Crystal & Space group & System & Functional & Volume [Å^3/atom] & observed \\
\hline
SrBaAgBi & F$\bar{4}$3m, cubic & - & PET-OMAD-S (machine-learned potential) & 33.5 & - \\
LiO$_{4}$Cl & I$\bar{4}$2m, tetragonal & - & DFT-PBEsol & 12.2 & LiO4Cl (Pnma): volume = 12.05 Å³/atom (diffraction) \\
SrAg$_{2}$GaSi & C2, monoclinic & - & optPBE-vdW & 22.2 & - \\
Pb2SnSTeSe & #5 & - & hybrid DFT (HSE06) & 29.8 & - \\
Ag2HgGeSe2Te2 & Fmm2 & -1.5% uniaxial strain along [100] & PET-MAD-S 1.6 (machine-learned potential) & 29.3 & - \\
A15 Nb$_{3}$Sn & Pm$\bar{3}$n, cubic & +2% uniaxial strain along [111] & MACE-MPA-0 (machine-learned potential) & 19.2 & unstrained Nb3Sn (Pm-3n): volume = 18.42 Å³/atom (diffraction) \\
TaNb4 & R-3m & - & hybrid DFT (HSE06) & 17.9 & - \\
anatase TiO$_{2}$ & I4$_{1}$/amd, tetragonal & - & r2SCAN+D3(BJ) & 11.3 & volume = 11.35 Å³/atom (298 K, diffraction) \\
Ca$_{4}$MgTe$_{5}$ & Immm, orthorhombic & - & HISS & 31.3 & - \\
Ir$_{4}$Bi$_{3}$SbP$_{4}$ & P1, triclinic & - & hybrid DFT (HSE06) & 19.2 & - \\
cubic ZrN & - & +2.4% uniaxial strain along [001] & PET-OMat-S (machine-learned potential) & 12.3 & unstrained ZrN (Fm-3m): volume = 11.99 Å³/atom (diffraction) \\
MgScIrSn & F$\bar{4}$3m, cubic & - & DFT-PBEsol & 17.4 & - \\